Computed values

WMoS<sub>3</sub>Se (space group No. 8), Re at the Mo position (next to 5 S and 1 Se), on 1 of 4 sublattice sites by PET-OMat-S (machine-learned potential) (remark: doubtful: it includes the strain energy of another functional's geometry) → ΔE<sub>sub</sub> 1.43 eV
CoNiSi<sub>4</sub> (space group No. 166), neutral antisite Ni on the Si sublattice (10-fold site), 24-site supercell, all Δμ = 0 relative to the elemental phases by DFT (PBE) (remark: doubtful: it includes the strain energy of another functional's geometry) → energy of formation 0.88 eV
InGaAlN<sub>3</sub> (space group No. 156), neutral vacant Al site (site 1 of 2), 36-site supercell, all Δμ = 0 relative to the elemental phases by DFT (PBE) (remark: doubtful) → energy of formation 8.16 eV
vacancy-ordered double perovskite rubidium hexaiodoplatinate, (111)-oriented surface, film thickness 19.3 Å by PET-OMAD-S (machine-learned potential) → γ<sub>surf</sub> 0.05 J m⁻²
Hf2NbMoN4 (space group P-6m2) by DFT (PBEsol) → density of states N(E) averaged over approximately E<sub>F</sub> ± 0.4 eV 0.424 states/eV per atom
InGaN<sub>2</sub> (space group No. 156) by PET-OMat-S (machine-learned potential) → single-crystal elastic constant C44 66.61 GPa
CdZnSe<sub>2</sub> (space group No. 26) by PET-OMat-S (machine-learned potential) → G<sub>VRH</sub> 19.54 GPa, Young's modulus E in the Hill approximation 51.82 GPa, ν<sub>VRH</sub> 0.326, longitudinal sound velocity v<sub>l</sub> (polycrystalline) 3.800 km s⁻¹, polycrystalline transverse sound velocity 1.932 km s⁻¹, elastic Debye temperature θ<sub>D</sub> 215.9 K
ordered PbS₀.₂₅Se₀.₂₅Te₀.₅ (space group No. 160), As substitutional on S (As_S), substitution level 1/4 by DFT-LDA → length of lattice vector a 4.340 angstrom, lattice parameter c 42.98 angstrom, average distance from the impurity site to the 6 nearest atoms 2.948 angstrom, per-atom volume change ΔV/V<sub>0</sub> -0.299 %
Si<sub>4</sub>GeSn<sub>3</sub> (space group No. 160), neutral antisite Sn on the Si sublattice (next to 4 Si), 32-site supercell, all Δμ = 0 relative to the elemental phases by PET-MAD-S 1.6 (machine-learned potential) → energy of formation 0.02 eV
α-cristobalite silicon dioxide, (100)-oriented surface, film thickness 12.7 Å by DFT (PBE) → electron affinity 4.96 eV [measured: SiO2 (phase not stated): electron affinity 0.9 eV]
diamond-cubic Ge (space group Fd-3m), (110) surface, 8.1 Å film, hydrogen-capped by DFT (PBE) → electron affinity 3.66 eV
TlInPb<sub>2</sub>I<sub>6</sub> (space group No. 38) by DFT (PBE) → In–neighbour distance averaged over the 8 closest atoms 3.712 angstrom
GePb<sub>2</sub>SiC<sub>3</sub>Sn (space group No. 25) by r2SCAN+rVV10 (remark: doubtful: it includes the strain energy of another functional's geometry) → formation enthalpy 0.85 eV atom⁻¹
rock-salt lithium chloride, (110)-oriented surface, film thickness 10.7 Å by PBE+D3(BJ) → ionization potential (IP) 6.71 eV
RbAu (space group Pm-3m), Ba substituting for Rb, 6.25% Ba by r2SCAN meta-GGA → length of lattice vector a 4.090 angstrom, average distance from the impurity site to the 8 nearest atoms 3.339 angstrom, per-atom volume change ΔV/V<sub>0</sub> -0.676 %
NbSSe, sheet, under +1% of biaxial strain in its plane by DFT (PBE) (remark: doubtful) → work function φ 5.68 eV
Mg<sub>3</sub>Zn<sub>3</sub>S<sub>5</sub>Se (space group No. 156), neutral vacant S site (site 3 of 5), 36 atoms per supercell by HSE06@PBE → theoretical largest E<sub>g</sub> near the Fermi energy 2.277 eV, theoretical energy gap between occupied and unoccupied states 2.277 eV
CSi<sub>2</sub> (space group No. 44), (100)-oriented surface, film thickness 9.7 Å by BLYP → ionization potential (IP) 5.13 eV
vacancy-ordered double perovskite cesium hexachlorotitanate, Br at the Cl position, on 1 of 24 sublattice sites by PBE0 → theoretical largest E<sub>g</sub> near the Fermi energy 4.160 eV, theoretical energy gap between occupied and unoccupied states 4.160 eV [measured: Cs2TiCl6 (Fm-3m): optical gap 2.54 eV (film, optical absorption onset)]
BiSb<sub>3</sub>SeTe<sub>5</sub> (space group No. 8), two-dimensional crystal, 1L nanosheet by PBE+D3(BJ) → nearest-neighbor distance averaged over all atoms 2.999 angstrom, thickness between the outermost atoms 7.432 angstrom, length of lattice vector a 4.225 angstrom, unit-cell edge length b 7.320 angstrom
FeB-type titanium monosilicide (space group No. 62), (010)-oriented surface, film thickness 7.2 Å by WC → DOS at E<sub>F</sub> 0.585 states/eV per atom
Ti<sub>4</sub>Mo<sub>3</sub>WC<sub>4</sub>N<sub>4</sub> (space group No. 156) by MACE-MPA-0 (machine-learned potential) → G<sub>VRH</sub> 76.00 GPa, Young's modulus E in the Hill approximation 210.3 GPa, single-crystal elastic constant C11 487.5 GPa, single-crystal elastic constant C12 200.5 GPa, single-crystal elastic constant C13 198.2 GPa, single-crystal elastic constant C33 540.6 GPa
MgCd<sub>3</sub>Zn<sub>2</sub>O<sub>6</sub> (space group No. 156) by DFT (PBEsol) → B<sub>0</sub> 158 GPa
ZnScGaO<sub>4</sub> (space group No. 160), neutral vacant Ga site, 28 atoms per supercell by DFT (PBE) → total magnetization of the cell 3 Bohr magnetons, maximum site-projected spin moment 0.343 Bohr magnetons
TaNbC (space group No. 156) by PET-OMat-S (machine-learned potential) → G<sub>VRH</sub> 100.7 GPa, Young's modulus E in the Hill approximation 262.1 GPa, single-crystal elastic constant C11 400.9 GPa, single-crystal elastic constant C12 111.5 GPa, single-crystal elastic constant C13 132.7 GPa, single-crystal elastic constant C33 422.8 GPa
SnHfGe<sub>2</sub> (space group No. 160), (11-20)-oriented surface, film thickness 4.3 Å by DFT (PBE) (remark: doubtful: the cells may differ in a second way, such as a distortion that only some of them made, so their differences needn't come from the stated change) → work function φ 3.63 eV
β-Si3N4 (space group P63/m), (0001) surface, 4.4 Å film by r2SCAN meta-GGA → electron affinity 4.44 eV [measured: Si3N4 (amorphous): electron affinity 2.1 eV]
AlVC<sub>2</sub> (space group No. 186), (10-10)-oriented surface, film thickness 5.7 Å by DFT (PBEsol) → ionization potential (IP) 5.22 eV
Li<sub>2</sub>MnCoAs<sub>2</sub> (space group No. 115) by DFT (PBE) (remark: doubtful) → formation enthalpy -0.48 eV atom⁻¹
HfCoSi (space group No. 216), (110)-oriented surface, film thickness 6.1 Å by DFT (PBEsol) → γ<sub>surf</sub> 2.04 J m⁻²
TaCu (space group No. 166), (11-20)-oriented surface, film thickness 6.9 Å by RPBE → work function φ 3.52 eV
InAlAsSb (space group No. 160), (11-20)-oriented surface, film thickness 8.8 Å by DFT (PBEsol) (remark: doubtful: it includes the strain energy of another functional's geometry) → γ<sub>surf</sub> 0.56 J m⁻²